Within r2SCAN, GaAl5Sb6 [Pmm2] is found to have a calculated min. direct gap of 1.420 eV.
Within SCAN, Ti3Hf [Amm2] is found to have a mean density of states in a window of roughly ±0.2 eV centred on E_F of 0.925 states/eV per atom and a mean magnitude of the group velocity on the Fermi surface of 2.859 10⁵ m/s.
CaPtIn5 [P4/mmm] was studied in r2SCAN, where its mean density of states in a window of roughly ±0.2 eV centred on E_F equals 0.330 states/eV per atom.
Within HSEsol, Al7P5Sb2 [R3m] is found to have a calculated min. direct gap of 1.358 eV.
RuCu2Ag [F-43m] was studied in HSEsol (remark: doubtful: the cell is unstable against strain in DFT), where its elastic stiffness constant C11 equals 118.2 GPa, its elastic stiffness constant C12 equals 149.1 GPa and its elastic stiffness constant C44 equals 63.78 GPa.
K2LiYI6 [Fm-3m] was studied in PBEsol, where its E_f equals -1.56 eV atom⁻¹.
ilmenite-type magnesium metagermanate [R-3] (ε_biax = +3% in the (10-10) plane) was studied in HSE06, where its calculated bandgap equals 5.47 eV. In experiments on unstrained MgGeO3 (Pbca), the optical gap is 5.68 eV (polycrystal, 295 K, diffuse reflectance).
trigold nitride [Pm-3m] was studied in HSE06, where its B_0 equals 108 GPa.
Within PBEsol, NaLi2Nb3O6 [Cm] is found to have a low-frequency dielectric constant of 14.6.
Within HLE17, In2SeBr4 [I4/mmm] is found to have a harmonic mean of the directional hole effective masses of 0.712 m₀.
Ga4AlP2Bi3 [R3m] was studied in SevenNet-0 (machine-learned potential), where its V/N equals 27.6 Å^3/atom.
ZnSc4Zr [P4/mmm] was studied in PBEsol+SOC, where its mean density of states in a window of roughly ±0.2 eV centred on E_F equals 1.312 states/eV per atom.
Within r2SCAN, CuNiP [F-43m] (remark: without LO-TO splitting) is found to have a top zone-centre optical mode of 327 cm-1.
HfIrPtNi [Pmmm] was studied in HSE06 (remark: doubtful: the cells may be in different spin or electronic states, so their differences needn't come from the stated change), where its V/N equals 15.0 Å^3/atom.
In4Al3N6As [R3m] was studied in PBEsol, where its mean density of states in a window of roughly ±0.4 eV centred on E_F equals 0.060 states/eV per atom.
Cd2SeTe [I-42d] was studied in bond-order (force field), where its V/N equals 30.6 Å^3/atom.
SrAgIn [Imm2] was studied in r2SCAN, where its unit-cell edge length a equals 4.980 Å, its unit-cell edge length b equals 7.992 Å, its lattice parameter c equals 8.307 Å, its ρ_calc equals 6.234 g/cm³ and its mean nearest-neighbor separation equals 3.044 Å. In experiments on it, a = 4.959, b = 7.947, c = 8.519 Å (X-ray diffraction, on the paper's own axes).
In2SnPb [F222] was studied in PBEsol, where its mean density of states in a window of roughly ±0.4 eV centred on E_F equals 0.494 states/eV per atom and its mixing enthalpy with respect to I41/amd InSn and I41/amd InPb equals 4.344 meV/atom.
rock salt magnesium selenide [Fm-3m] (uniaxial [111] strain of -2%) was studied in PET-OMat-S (machine-learned potential), where its V/N equals 20.6 Å^3/atom.
L10 CoPt was studied in LAK, where its mean density of states in a window of roughly ±0.2 eV centred on E_F equals 0.789 states/eV per atom, its mean magnitude of the group velocity on the Fermi surface equals 4.461 10⁵ m/s, its spin polarisation of the electronic states near the Fermi level equals -65.39 % and its maximum spin magnetic moment on a single atom equals 2.288 μ_B. As measured, it has an ordered moment of 1.7 μB (for Co, on a powder).
ZrMn2O6 [P-31m] was studied in mTASK (remark: not the ground state), where its calculated bandgap equals 1.90 eV.
NiCu2Sn2 [P-6m2] was studied in MACE-MPA-0 (machine-learned potential) (remark: without LO-TO splitting), where its top zone-centre optical mode equals 221 cm-1.
Within revTPSS, copper germanium sulphide [P31m] is found to have a mean density of states in a window of roughly ±0.4 eV centred on E_F of 0.382 states/eV per atom.
Within HSE06, Sc4PSe3 [Pm-3m] (ε_biax = +1% in the (111) plane) is found to have a total energy per atom referenced to zero strain of 1.827 meV/atom and a mean biaxial stress (tension positive) of 1.459 GPa.